Calculated properties

Mg4Al2Te7 (space group C2) (start: r²SCAN) was studied in GW (G0W0@r2SCAN), where its calculated band gap equals 3.59 eV. Pt2Hf3O10 (space group C2/m) was studied in r2SCAN0, where its calculated band gap equals 4.21 eV. Within HSE06+D3, SrCdSeS (space group R3m) is found to have a calculated band gap of 2.85 eV. Within r2SCAN meta-GGA, Y2Hf3O9 (space group P-1) is found to have a calculated band gap of 4.71 eV. LaSb3Te7Se2 (space group C2221) was studied in HSEsol, where its calculated band gap equals 1.16 eV. LaMnGeO5 (space group Pbam) was studied in r2SCAN+U, where its calculated band gap equals 1.72 eV. When HgS (phase not stated) is measured, the band gap is 2.0 eV (pigment vermilion). mercury sulfide (space group C2/c) was studied in HSE06 hybrid DFT, where its calculated band gap equals 2.29 eV. Mg7Be5Si6O24 (space group P1) was studied in HSE06 hybrid DFT, where its calculated band gap equals 6.68 eV. LiGe2Br5 (space group Cm) was studied in r2SCAN+rVV10, where its calculated band gap equals 2.35 eV. Within GW (G0W0@HSE06), Au3Sn2Ge3As6 (space group I-43m) (start: HSE06) is found to have a calculated band gap of 0.26 eV. Within HSE06 hybrid DFT, Ac2Ti2O7 (space group Cmc2_1) is found to have a calculated band gap of 4.43 eV. Within HSE06 with spin-orbit coupling, Y2Be2(BO3)3(OH)·H2O (space group P1) is found to have a calculated band gap of 7.24 eV. Within HSE06 hybrid DFT, MgW6O12 (space group R-3) is found to have a calculated band gap of 2.17 eV. Mg2NbO2F3 (space group Pm) was studied in r2SCAN meta-GGA, where its calculated band gap equals 1.86 eV. When MgTe (F-43m) is measured, the band gap is 3.6 eV. Within HSE06 hybrid DFT, magnesium telluride (space group P4/nmm) is found to have a calculated band gap of 2.46 eV. Within HSE06 hybrid DFT, GaAl(H2S)BrCl5·H2O (space group P2_1) is found to have a calculated band gap of 5.49 eV.